{"formula": "SnO (tin monoxide)", "sg": "Pmn2₁, #31", "xc": "PBE+D3(BJ)", "lowest optical phonon at the zone centre (negative if imaginary) [cm⁻¹]": 95.75, "mean electronic relative permittivity": 7.473}
{"formula": "ScAlP₂", "sg": "P3m1, #156", "xc": "HSE06", "calculated smallest direct gap [eV]": 2.710}
{"formula": "AgCo2Sn", "sg": "F-43m", "xc": "MACE-MPA-0 (machine-learned potential)", "formation energy [eV per atom]": 0.32}
{"formula": "ZrSi₃C₂Ge₂", "sg": "R3m, #160", "case": "under 4 GPa pressure", "xc": "PBEsol", "lattice constant a [Å]": 3.035, "lattice constant c [Å]": 43.27, "density [g/cm³]": 4.975, "mean distance to the nearest neighbour [Å]": 2.118, "shortest distance from Si to its first shell of neighbours [Å]": 1.835, "longest distance from Si to its first shell of neighbours [Å]": 2.642}
{"formula": "ordered Ga₀.₈Al₀.₂Sb", "sg": "I-4, #82", "xc": "PBEsol", "remark": "doubtful: the gap is so narrow that the bands may be inverted", "mean electron effective mass [electron masses]": 0.02}
{"formula": "Ge₆SiC₃", "sg": "R3m, #160", "xc": "rev-vdW-DF2", "calculated band gap [eV]": 0.00}
{"formula": "GaB₃N₂P₂", "sg": "Pmm2, #25", "xc": "rVV10", "calculated band gap [eV]": 0.56}
{"formula": "ordered In₀.₅Al₀.₅P", "sg": "P3m1, #156", "xc": "GFN1-xTB (tight binding)", "volume [Å³ per atom]": 23.8}
{"formula": "Y₂MnIrPb₂", "sg": "P-4m2, #115", "xc": "PET-OMat-S (machine-learned potential)", "formation energy [eV per atom]": -0.33}
{"formula": "LaPbAlNbO6", "sg": "F-43m", "case": "at 5 GPa", "xc": "r2SCAN", "volume [Å³ per atom]": 11.8}
{"formula": "Nb2TiVO8", "sg": "Pmmm", "xc": "r2SCAN", "spin polarisation near the Fermi level [%]": 63.92, "largest spin moment on one atom [μB]": 1.904}
{"formula": "TiNbMoN₃", "sg": "P3m1, #156", "xc": "SevenNet-0 (machine-learned potential)", "formation energy [eV per atom]": -0.99}
{"formula": "TiSnSi₂O₈", "sg": "P3, #143", "xc": "LDA", "volume [Å³ per atom]": 17.8}
{"formula": "ordered Sn₀.₅Ge₀.₁₂₅Si₀.₃₇₅", "sg": "Pm, #6", "case": "under uniaxial strain of -3% in the [010] direction", "xc": "PET-OMAD-S (machine-learned potential)", "energy relative to the unstrained cell [meV/atom]": 5.154, "uniaxial stress, positive in tension [GPa]": -2.013}
{"formula": "La₄AgAuCu₂Se₈", "sg": "P2, #3", "case": "+3% uniaxial deformation along [010], cell otherwise fixed", "xc": "PBE+D3(BJ)", "calculated smallest direct gap [eV]": 1.086}
{"formula": "NiAs-type CrTe", "sg": "P63/mmc", "observed": "volume 21.31 Å³/atom (diffraction)", "xc": "LDA", "volume [Å³ per atom]": 20.5}
{"formula": "ordered SnHf₀.₅Zr₀.₅O₃", "sg": "P4/mmm, #123", "xc": "HSE06@PBE", "calculated band gap [eV]": 2.75}
{"formula": "TaNb₂AsP₂", "sg": "Cm, #8", "case": "+2% uniaxial deformation along [100], cell otherwise fixed", "xc": "PBE", "mean distance to the nearest neighbour [Å]": 2.569, "shortest distance from Ta to its first shell of neighbours [Å]": 2.564, "longest distance from Ta to its first shell of neighbours [Å]": 2.655}
{"formula": "K₂PbSnBr₆", "sg": "P4/mmm, #123", "case": "under 2 GPa pressure", "xc": "PBE+D3", "mean electron effective mass [electron masses]": 0.10}
{"formula": "Au₃Cd₂", "sg": "P-3m1, #164", "xc": "SevenNet-0 (machine-learned potential)", "elastic constant C11 [GPa]": 92.92, "elastic constant C12 [GPa]": 87.98, "elastic constant C13 [GPa]": 63.16, "elastic constant C33 [GPa]": 116.0, "elastic constant C44 [GPa]": 9.69}
{"formula": "ReO₃ (rhenium trioxide)", "sg": "P6₃22, #182", "case": "(0001) plane strained biaxially by +3%", "xc": "RPBE", "density of states within about 0.2 eV of the Fermi level [states/eV per atom]": 0.242, "energy relative to the unstrained cell [meV/atom]": 18.36, "mean in-plane stress, positive in tension [GPa]": 8.418}
{"formula": "Cr5Te8", "sg": "C2/m", "case": "+1% biaxial strain in the (001) plane", "xc": "MACE-MPA-0 (machine-learned potential)", "remark": "doubtful: it relaxed to a cell whose proportions differ from the given one's by over 8%", "energy relative to the unstrained cell [meV/atom]": 1.219, "mean in-plane stress, positive in tension [GPa]": 0.744}
{"formula": "AgCu₂Sn", "sg": "R3m, #160", "xc": "SevenNet-l3i5 (machine-learned potential)", "volume [Å³ per atom]": 16.3}
{"formula": "Hf₄NiBi₂", "sg": "I4/mcm, #140", "xc": "PBE", "net magnetic moment [μB per atom]": 0.00}
{"formula": "NbMo₃Se₈", "sg": "Pmm2, #25", "xc": "LAK", "remark": "doubtful: it includes the strain energy of another functional's geometry", "formation energy [eV per atom]": -0.69}
{"formula": "Si3Ge2Sn", "sg": "P3m1", "case": "+1% biaxial strain in the (0001) plane, other dimensions held", "xc": "B3LYP", "calculated band gap [eV]": 1.30}
{"formula": "C49 titanium disilicide", "case": "under uniaxial strain of +1.5% in the [010] direction", "xc": "PBEsol", "longest distance from Si to its first shell of neighbours [Å]": 3.138, "mean transverse strain [%]": -0.235}
{"formula": "K2PtI6", "sg": "Fm-3m", "observed": "K2PtI6 (P4/mnc): volume 37.90 Å³/atom (diffraction)", "xc": "PBE", "volume [Å³ per atom]": 41.2}
{"formula": "8H-SiC", "sg": "P63mc", "case": "+3% biaxial strain in the (0001) plane, other dimensions held", "observed": "unstrained SiC (3C, F-43m): smallest direct gap 5.8 eV (X5v-X1c critical point transition, assigned with band calculation, reflectivity)", "xc": "HSE06@PBE", "calculated smallest direct gap [eV]": 3.859}
{"formula": "ordered AlP₀.₅As₀.₅", "sg": "R3m, #160", "case": "(0001) plane strained biaxially by -1%", "xc": "PBEsol", "lattice constant a [Å]": 3.904, "lattice constant c [Å]": 19.42, "density [g/cm³]": 3.107, "mean distance to the nearest neighbour [Å]": 2.385, "shortest distance from Al to its first shell of neighbours [Å]": 2.369, "longest distance from Al to its first shell of neighbours [Å]": 2.454}
{"formula": "GeBr4", "sg": "P-43m", "case": "+4.5% biaxial strain in the (001) plane, other dimensions held", "xc": "r2SCAN+D3(BJ)", "mean distance to the nearest neighbour [Å]": 2.282, "shortest distance from Ge to its first shell of neighbours [Å]": 2.282, "longest distance from Ge to its first shell of neighbours [Å]": 2.282}
{"formula": "GaAlNAs", "sg": "P3m1", "case": "-3% biaxial strain in the (0001) plane", "xc": "PBE+D3", "mean Fermi velocity [10⁵ m/s]": 3.738, "energy relative to the unstrained cell [meV/atom]": 18.21, "mean in-plane stress, positive in tension [GPa]": -6.027}